Computed values

Calculations on HgZn4S2Se3 (space group R3m) (-0.8% biaxial strain in the (10-10) plane) with HSE yield a volume of 22.8 Å³ per atom.
Calculations on CuIn2Ni2Pd (space group P-6m2, No. 187) with HSE yield a volume of 15.0 Å³ per atom.
Calculations on MgHgSe2 (space group C2/c) with SCAN+rVV10 yield a volume of 25.4 Å³ per atom.
Calculations on C6H6In2I2Se4 (space group P-1, No. 2) (at 1 GPa) with r2SCAN+D4 yield a volume of 18.1 Å³ per atom.
Calculations on MnO6RaTe (space group P312, No. 149) with SCAN yield a volume of 15.1 Å³ per atom.
Calculations on MoS3SeV (space group P3m1, No. 156) with rVV10 yield a volume of 18.9 Å³ per atom.
With r²SCAN, we obtain for Hf3TiFe8 (space group R3m) (-1.5% biaxial strain in the (10-10) plane) (remark: doubtful) a volume of 13.9 Å³ per atom.
With SevenNet-l3i5+D3(BJ) (machine-learned potential), we obtain for ZrSe2O6 (space group P-3m1) a volume of 16.6 Å³ per atom.
With r²SCAN, we obtain for AgAl4Li3O8 (space group R-3m, No. 166) a volume of 10.1 Å³ per atom.
Calculations on AlFe2Ge (space group Fmm2, No. 42) (AFM, alternating (001) planes) with GGA-PBEsol yield a volume of 11.4 Å³ per atom.
Calculations on Al4AsPSb2 (space group Amm2, No. 38) (at 1 GPa) with TPSS yield a volume of 25.3 Å³ per atom.
With r²SCAN, we obtain for TaN (space group P63mc) a volume of 13.0 Å³ per atom. Measurements on TaN (P6/mmm) find a volume of 11.31 Å³/atom (diffraction).
With GGA-PBEsol, we obtain for BaGa2GeZn (space group C2, No. 5) a volume of 21.7 Å³ per atom.
With SevenNet-0 (machine-learned potential), we obtain for Ni2AgS4 (space group Fd-3m) a volume of 17.1 Å³ per atom.
Calculations on C4H3Cl2NS (space group P2_1/c, No. 14) (at 3 GPa) with DFT-LDA yield a volume of 11.4 Å³ per atom. When C4H3Cl2NS (P21/c) at ambient pressure is measured, the volume is 15.05 Å³/atom (293 K, diffraction).
With r²SCAN, we obtain for CuPt-ordered AsIn2Sb a volume of 31.8 Å³ per atom.
With PET-OMat-S (machine-learned potential), we obtain for PbGa2 (space group I4/mmm) a volume of 23.7 Å³ per atom.
With PET-MAD-S 1.6+D3(BJ) (machine-learned potential), we obtain for As4BeGeMgPb (space group C2, No. 5) a volume of 23.8 Å³ per atom.
Calculations on Zn3Hg5Se4Te4 (space group Cm) with Stillinger-Weber (force field) yield a volume of 28.7 Å³ per atom.
Calculations on O6PbSn2Zr (space group P4mm, No. 99) with r²SCAN yield a volume of 14.1 Å³ per atom.
Calculations on FePtRhV (space group Pmmm, No. 47) (at 3 GPa) with LAK (remark: doubtful) yield a volume of 14.2 Å³ per atom.
With GGA-PBE, we obtain for Cr6Fe8Ni8As7 (space group I-42m) a volume of 12.6 Å³ per atom.
Calculations on Cd2SiTe4 (space group I-42m, No. 121) with HSE yield a volume of 35.0 Å³ per atom.
With r2SCAN-L, we obtain for Br2ClHTl4 (space group P2/m, No. 10) a volume of 31.9 Å³ per atom.